First-principles data

When Pb2TiRuO6 (No. 25) (under biaxial strain of +1.6% in the (001) plane) is calculated with DFT (r2SCAN) (remark: doubtful: the k-mesh, or the interpolation on it, may be too coarse), the electronic density of states near the Fermi level (within about 0.2 eV) is 0.137 states/eV per atom and the spin polarization around the Fermi energy is -67.99 %. When W4Se7S (No. 8) is calculated with DFT (PBE), the orientationally averaged effective hole mass (harmonic average) is 0.811 mₑ. We ran SevenNet-l3i5 (machine-learned potential) on Li2GaAlO4 (No. 12) and found that its mean atomic volume is 8.8 Å^3/atom. We ran DFT (r2SCAN) on YNbO4 (P-4m2) and found that its orientationally averaged effective hole mass (harmonic average) is 1.456 mₑ. When Ba2YAg3O6 (P4/mmm) is calculated with SevenNet-l3i5 (machine-learned potential), the wavenumber of the lowest-lying optical phonon at the Brillouin zone centre (negative if imaginary) is -82.29 cm^-1. When SiGe (Cm) is calculated with GFN1-xTB (tight binding), the incompressibility is 77 GPa. We ran optB88-vdW on MnPd2Ni (Pmm2) and found that its electronic density of states near the Fermi level (within about 0.2 eV) is 1.143 states/eV per atom, its mean magnitude of the group velocity on the Fermi surface is 2.343 10⁵ m/s, its spin polarization around the Fermi energy is 0.12 % and its maximum spin magnetic moment on a single atom is 3.491 μ_B. We ran hybrid DFT (HSE06) on ScGa2BAs4 (No. 6) and found that its calculated band gap is 0.94 eV. When GdAgGe (P-62m) (-0.8% biaxial strain in the (0001) plane) is calculated with DFT (LDA), the net spin moment is 2.34 Bohr magnetons per atom. We ran DFT (PBEsol) on LiAgCl2 (No. 166) ([0001] axis strained uniaxially by -1%) and found that its orientationally averaged effective hole mass (harmonic average) is 0.969 mₑ, its strain-induced change in total energy is 0.205 meV/atom and its uniaxial stress σ (positive in tension) is -0.324 GPa. We ran DFT (PBE) on SbSe3 (No. 123) and found that its formation energy per atom is 0.12 eV/atom. When WMo (No. 65) (uniaxial [001] strain of +1.5%, laterally clamped) is calculated with DFT (PBE), the wavenumber of the lowest-lying optical phonon at the Brillouin zone centre (negative if imaginary) is 128.7 cm^-1. When MgPb (R-3m) is calculated with DFT (PBEsol) (remark: doubtful), the mean magnitude of the group velocity on the Fermi surface is 12.49 10⁵ m/s. When Zn6MoWN8 (No. 6) (under biaxial strain of +1.5% in the (010) plane) is calculated with DFT (r2SCAN), the orientationally averaged effective hole mass (harmonic average) is 1.422 mₑ and the average of the two in-plane principal stresses (tension taken as positive) is 3.992 GPa. We ran DFT (r2SCAN) on LuYOsCu (No. 216) and found that its formation energy per atom is -0.30 eV/atom. When Ti3AlN (Pm-3m) is calculated with WC, the mean atomic volume is 13.7 Å^3/atom. We ran Stillinger-Weber (force field) on a two-dimensional (2D) nanosheet of MoSSe (remark: without LO-TO splitting) and found that its highest phonon wavenumber at q = 0 (without LO–TO splitting) is 490 cm^-1. We ran rSCAN on HfRh3 (Pm-3m) (at 15 GPa) and found that its electronic density of states near the Fermi level (within about 0.2 eV) is 0.731 states/eV per atom and its mean magnitude of the group velocity on the Fermi surface is 5.031 10⁵ m/s. We ran DFT (PBE) on Mn5SiP3 (C2/c) and found that its lattice constant a is 12.44 Å, its b-axis lattice constant is 5.482 Å, its c-axis lattice parameter is 7.108 Å and its conventional-cell β is 108.6 degrees. We ran PBE0 on half-Heusler HfNiSi (under biaxial strain of -1.5% in the (001) plane) and found that its calculated band gap is 1.52 eV. When PbHg3Zn2S6 (No. 156) is calculated with PW91, the calculated E_g^dir is 0.224 eV. We ran PBE0@PBE on AlNbN2Br2 (No. 6) (under biaxial strain of +1% in the (100) plane) and found that its calculated band gap is 3.15 eV. We ran SevenNet-l3i5 (machine-learned potential) on Mn3PtZn4 (No. 65) and found that its Voigt–Reuss–Hill shear modulus is 29.44 GPa, its E_Hill is 79.93 GPa, its VRH Poisson's ratio is 0.358, its polycrystalline P-wave velocity is 3.788 km s⁻¹, its polycrystalline transverse sound velocity is 1.783 km s⁻¹ and its Debye temperature Θ_D from the average sound velocity is 248.3 K. When 4H-zinc sulphide is calculated with vdW-DF-C09, the mean atomic volume is 19.8 Å^3/atom. In the lab, it shows a volume of 19.81 Å³/atom (4-layer polytype, diffraction). We ran DFT (PBEsol) on WMoN2 (No. 156) (under biaxial strain of +0.75% in the (0001) plane) and found that its calculated band gap is 0.00 eV. When Ni3In2Sb2 (C2/m) (+1.5% shear strain between [100] and [010]) is calculated with DFT (LDA), the electronic density of states near the Fermi level (within about 0.2 eV) is 0.496 states/eV per atom. We ran vdW-DF2 on In2AlAs3 (No. 156) and found that its stiffness matrix element C44 is 21.95 GPa, its VRH Poisson's ratio is 0.256, its empirical Vickers hardness estimate is 3.730 GPa, its polycrystalline P-wave velocity is 4.122 km s⁻¹, its polycrystalline transverse sound velocity is 2.362 km s⁻¹ and its Debye temperature Θ_D from the average sound velocity is 251.2 K. When HfMoSi (No. 156) is calculated with DFT (PBE), the electronic density of states near the Fermi level (within about 0.2 eV) is 0.521 states/eV per atom and the mean magnitude of the group velocity on the Fermi surface is 4.109 10⁵ m/s. When Al3BP2As2 (No. 25) is calculated with DFT (PBE), the electron band mass is 0.35 mₑ. When SiSn (No. 186) (under 2 GPa) is calculated with DFT (PBEsol), the relative enthalpy ΔH vs. the I-4m2 polymorph is -51.57 meV/atom. We ran MACE-MPA-0 (machine-learned potential) on SrNbO3 (No. 74) and found that its formation energy per atom is -2.92 eV/atom. We ran r²SCAN+rVV10 on ZrWC (No. 132) (remark: doubtful: it includes the strain energy of another functional's geometry) and found that its relative energy vs. Ima2 ordering is 23.15 meV/atom.